DFT results

Experimentally, unstrained Ta2O5 (Pmmm) has a volume of 12.73 Å³/atom (diffraction). Within MACE-MPA-0 (machine-learned potential), B-Ta$_2$O$_5$ (C2/c) (-1.5% uniaxial deformation along [100]) is found to have a mean atomic volume of 12.3 Å³ per atom.

Within r2SCAN meta-GGA, tetragonal Cs$_2$Na$_2$Mg$_4$Sb$_3$As (I4mm) is found to have a mean atomic volume of 33.3 Å³ per atom.

In experiments on unstrained ZnS (4-layer polytype, P63mc), the volume is 19.81 Å³/atom (diffraction). 4H-ZnS (P6$_3$mc) (-1% uniaxial deformation along [1$\bar{1}$00]) was studied in Stillinger-Weber (force field), where its mean atomic volume equals 19.7 Å³ per atom.

Within DFT (PBEsol), orthorhombic Ga$_2$AlAs$_3$ (Cmc2$_1$) (-1.5% uniaxial deformation along [100]) is found to have a mean atomic volume of 22.8 Å³ per atom.

When unstrained Nb2Se3 (P21/m) is measured, the volume is 20.02 Å³/atom (diffraction). monoclinic Nb$_2$Se$_3$ (P2$_1$/m) ((100) biaxial strain, ε = +3.6%) was studied in r2SCAN meta-GGA, where its mean atomic volume equals 21.7 Å³ per atom.

monoclinic TiGeO$_4$ (P2$_1$/c) was studied in DFT (PBEsol), where its mean atomic volume equals 9.9 Å³ per atom.

Within DFT (PBEsol), orthorhombic InPSTe$_2$ (Imm2) (at a pressure of 2 GPa) is found to have a mean atomic volume of 23.7 Å³ per atom.

tetragonal InGa$_2$ (I4/mmm) (+2% uniaxial deformation along [100]) was studied in DFT (PBEsol), where its mean atomic volume equals 20.4 Å³ per atom.